Simulation summary

1. Ba2AuIn7 (P-4m2): LAK (remark: doubtful: it includes the strain energy of another functional's geometry) ΔHf -0.5 eV per atom
2. O₆TeW (P6/mmm), biaxially strained by +1.2% in the (112̄0) plane: DFT (r2SCAN) a 7.376 Å, lattice parameter c 7.656 Å, calculated density 5.671 g/cm³, mean NN distance 1.907 Å, min. O–1NN distance 1.885 Å, maximum distance from O to its first-shell neighbors 1.934 Å
3. calcium scandate (Pnma): DFT (r2SCAN) a 9.465 Å, unit-cell parameter b 3.147 Å, lattice parameter c 11.13 Å, calculated density 3.887 g/cm³, mean NN distance 2.144 Å, min. Sc–1NN distance 2.063 Å; vs measured: a = 9.65, b = 3.16, c = 11.2 Å (diffraction, on the paper's own axes), density 3.89 g/cm³
4. famatinite Cu3SbS4 (I-42m), +1.6% uniaxial strain along [110]: DFT (r2SCAN) a 5.413 Å, lattice parameter c 10.63 Å, calculated density 4.698 g/cm³, mean NN distance 2.311 Å, min. S–1NN distance 2.290 Å, maximum distance from S to its first-shell neighbors 2.448 Å; vs measured: unstrained Cu3SbS4 (famatinite, I-42m): a = 5.384, c = 10.77 Å (299 K, X-ray diffraction), density 4.687 g/cm³ (299 K, X-ray density)
5. AlTi₄ (I4/mmm): DFT (r2SCAN) calculated density 4.277 g/cm³, mean NN distance 2.857 Å, a 2.904 Å, lattice parameter c 20.11 Å, average of the 14 shortest interatomic distances from the Ti site 3.054 Å
6. MoPd2Ag (P4/mmm), at 16 GPa: DFT (PBEsol) volume per atom 14 Å^3/atom
7. CrPd2PtNi4 (P4/mmm): DFT (r2SCAN) (remark: not the ground state; doubtful) volume per atom 13 Å^3/atom
8. Co₂V₃ (C2/c): r2SCAN+rVV10 D(E) averaged from about 0.4 eV below to about 0.4 eV above EF 1.195 states/eV per atom
9. COSe (R3m), biaxially strained by +3% in the (101̄0) plane: rVV10 E(ε) − E(0) 2.736 meV/atom, avg. in-plane stress (+ = tension) 0.579 GPa
10. Ag₂Ca₃Ga (P4/mmm): rMS-RPBEl D(E) averaged from about 0.2 eV below to about 0.2 eV above EF 0.615 states/eV per atom
11. AuBr₇Rb₂ (I4/mmm): DFT (PBEsol) orientationally averaged effective hole mass (harmonic average) 0.331 m₀
12. CGeSn₂ (I4̄2d): r2SCANh computed direct band gap 0.504 eV